r2SCAN+D4 predicts that carobbiite (KF) has an a of 5.306 Å. In the lab, it shows a = 5.33 Å. vdW-DF2 predicts that tetradymite-type Sb2Te2Se (space group R-3m) has a longitudinal sound velocity of 2.70 km/s, a S-wave velocity VS of 1.56 km/s and a characteristic Debye temperature Θ of 147 K. r2SCAN+D3 gives HoPt3 (space group Pm-3m, No. 221) an E_form of -1.14 eV/atom. HLE17 predicts that Na2SrGeS4 (space group R3c, No. 161) (geometry: r2SCAN) has a calculated band-gap energy of 3.23 eV. Experimentally, Na2SrGeS4 (R3c) has a band gap of 3.8 eV (powder, optical absorption edge). BEEF-vdW gives YAB (YAl3(BO3)4) a calculated minimum vertical gap between the valence and conduction bands of 5.58 eV. Measurements on YAl3(BO3)4 (R32) find an optical gap of 7.5 eV (ultraviolet transmission cutoff). r2SCAN0 predicts that K3SmAs2S8 (space group C2/c, No. 15) (remark: 4f levels left out) has a calculated band-gap energy of 3.84 eV. As measured, it has a band gap of 2.2 eV (UV/vis/NIR spectroscopy). DFT (PBEsol) gives CsCl-type YIr an E_form of -0.75 eV/atom. Measurements on YIr (Pm-3m) find a formation enthalpy of -132 kJ/mol (powder, direct synthesis calorimetry at 1473 K). DFT (PBE) gives Ca3Fe2Si3O12 garnet an a of 12.189 Å. Experimentally, it has a = 12.059 Å (andradite). optB86b-vdW predicts that AuCu3-type LuPt3 has an E_form of -1.06 eV/atom. HSEsol predicts that goslarite (ZnSO4·7H2O) has a calculated minimum vertical gap between the valence and conduction bands of 6.95 eV. DFT (r2SCAN) predicts that phenakite (Be2SiO4) (geometry: r2SCAN-rVV10) (remark: of the electrons alone, at long wavelengths) has an index of refraction (n) of 1.66 and a birefringence Δn of 0.0144. In the lab, it shows a refractive index of 1.654 (phenacite, at 589 nm, single listed index) and a size of the birefringence of 0.016 (phenakite, single crystal, at 589 nm). revPBE+D3 predicts that rutile MnF2 (space group P42/mnm) (remark: D3 may have made this false) has an E_form of -2.37 eV/atom. Experiment gives MnF2 (P42/mnm) a formation enthalpy of -189 kcal/mol (single crystal, 298 K). MACE-MPA-0 (a learned potential that was trained on PBE), at its own relaxed structure and not DFT's predicts that rock-salt EuS (space group Fm-3m) has an average volume per atom of 25.1 Å^3/atom. In the lab, EuS (Fm-3m) shows a volume of 26.58 Å³/atom (diffraction). vdW-DF3-opt2 predicts that Rb4Ge(P2S6)2 (space group C2/c, No. 15) has a calculated minimum vertical gap between the valence and conduction bands of 1.89 eV. vdW-DF2 gives KInS2 (space group C2/c) an E_form of -1.07 eV/atom. SCAN gives Cs2Ag2TiS4 (space group P42/mcm) an a of 6.026 Å and a c-axis lattice parameter of 13.745 Å. In experiments on it, a = 6.024, c = 13.566 Å (153 K, diffraction). revTPSS predicts that Pd2TiIn (space group Fm-3m, No. 225) has a Ti spin moment of 0.00 Bohr magnetons. LAK gives Ag2PdO2 (space group Immm) a calculated minimum vertical gap between the valence and conduction bands of 1.17 eV. OFR2 gives TlGaTe2 (space group I4/mcm) an E_form of -0.40 eV/atom. DFT (PBE) gives FeB-type YPt an E_form of -1.27 eV/atom. In the lab, YPt (Pnma) shows a formation enthalpy of -1.078 eV/atom (powder, direct synthesis calorimetry at 1473 K). vdW-DF-cx predicts that Ca(OH)2 (space group P-3m1, No. 164) has an elastic stiffness c33 of 46.5 GPa, an elastic stiffness c44 of 12.8 GPa and an elastic stiffness c66 of 36.4 GPa. In experiments on it, the C33 is 35.4 GPa (single crystal, Brillouin scattering), the C44 is 12 GPa (single crystal, Brillouin scattering) and the C66 is 35 GPa (single crystal, Brillouin scattering). rev-vdW-DF2 predicts that HgTe (space group F-43m) has an a of 6.592 Å. As measured, it has a = 6.461 Å (zinc-blende). r2SCAN+D3 predicts that ZnTe (space group F-43m) has an average volume per atom of 28.1 Å^3/atom. In the lab, it shows a volume of 28.08 Å³/atom (diffraction). PBE+D3 gives NiNb2O6 (space group Pbcn) (remark: D3 may have made this false) a Ni spin moment of 1.52 Bohr magnetons.